Computed values

GW (G0W0 from r2SCAN) predicts that 4H-gallium selenide has a calculated energy band gap of 2.12 eV. Experiment gives GaSe (P63mc) a band gap of 2.3 eV (film, 3 layers, 77 K, scanning tunnelling spectroscopy).
r²SCAN predicts that Zn3InAlSe6 (R3) (+3% biaxial strain in the (0001) plane, other dimensions held) has a reciprocal of the direction-averaged inverse hole effective mass of 0.515 m0, a median ħω of optical transitions of 5.582 eV, a strain energy per atom of 13.22 meV per atom and an average in-plane stress (σxx + σyy)/2 (tensile > 0) of 2.714 GPa.
WC gives UAsSe (P4/nmm) a D(E) averaged from about 0.2 eV below to about 0.2 eV above EF of 1.894 states/eV per atom, a spin polarization near the Fermi level of 81.86 % and a maximum site-projected spin moment of 2.033 Bohr magnetons. Measurements on UAsSe (P4/nmm) find an ordered moment of 1.5 μB (ZrSiS type, for U).
r²SCAN predicts that monoclinic AgCNS (-3% [100] uniaxial strain) has a mean atomic volume of 17.7 Å³ per atom. As measured, unstrained AgCNS (C2/c) has a volume of 17.71 Å³/atom (diffraction).
r²SCAN predicts that Rb2TeO2F4 (I4/m) (remark: doubtful: two programs disagree under PBEsol) has an extinction coefficient at 193 nm of 0.132.
HLE17 gives C13H16Ru (P212121) (under 2 GPa pressure) a me* of 5.13 m0.
HSE gives Ta2SnO6 (C2/c) (at 5 GPa) a mean atomic volume of 12.5 Å³ per atom. Experimentally, Ta2SnO6 (Cc) at ambient pressure has a volume of 12.85 Å³/atom (diffraction).
WC predicts that O6PbTi2Zr (Fm-3m) (under 8 GPa pressure) has a spin polarization near the Fermi level of 41.00 %.
GGA-PBEsol predicts that AlIr2SnZr2 (P-6m2) has a mean atomic volume of 17.3 Å³ per atom.
MS-PBEl gives Ga3Ni12Ru (P4/mmm) (remark: doubtful: it includes the strain energy of another functional's geometry) a formation energy of -0.21 eV/atom.
DFT-LDA predicts that Cl4Cu2Zn (I-42m) has a calculated minimum direct band gap of 1.147 eV.
GGA-PBEsol predicts that CdPb4Te5 (I4/mmm) (+2% isotropic strain within the (001) plane) has a mean atomic volume of 33.4 Å³ per atom.